First-principles data

TaTe2, nanosheet
functional: PET-OMat-S (machine-learned potential)
mean in-plane Young's modulus of the sheet: 39.96 N/m

cubic Sc in #229
functional: DFT-PBE
volume: 24.8 Å³ per atom
measured: Sc (P63/mmc): volume = 24.97 Å³/atom (diffraction)

Ga3In2P5 in R3m
functional: PET-OMAD-S (machine-learned potential)
formation energy: -0.29 eV per atom

BaAl2TiO6 in P4/mmm
functional: DFT-PBEsol
formation energy: -2.70 eV per atom

orthorhombic Cs2S3 in #36, lattice fixed to that of Cs2Se3
functional: PBE0@PBE
computed smallest direct gap: 3.263 eV

orthorhombic InYAl2N4 in #25
functional: PBE0
computed smallest direct gap: 2.223 eV

monoclinic Y3Sc2GaN6 in #8
functional: DFT-PBEsol
hole mass (harmonic mean over directions): 0.482 m_e

Co3Bi2Te2 in C2/m
functional: MACE-MPA-0 (machine-learned potential)
lowest optical phonon at the zone centre (negative if imaginary): 42.60 cm⁻¹

monoclinic CoV2Se4 in #12
functional: LAK
density of states within about 0.2 eV of the Fermi level: 0.589 states/eV per atom

Al3As2P in P3m1
functional: DFT-r2SCAN
shear modulus (Hill average): 47.41 GPa
Young's modulus (Hill average): 119.0 GPa
elastic constant C11: 153.2 GPa
elastic constant C12: 49.77 GPa
elastic constant C13: 39.93 GPa

monoclinic InGa5P3As3 in #6, +3% axial strain in the [001] direction
functional: DFT-PBEsol
energy relative to the unstrained cell: 6.733 meV/atom
uniaxial stress, positive in tension: 3.240 GPa

TiTa2Al9 in Fmmm, +1.5% biaxial strain in the (001) plane, other dimensions held
functional: PET-OMat-S (machine-learned potential)
remark: without LO-TO splitting
highest zone-center phonon: 351 cm⁻¹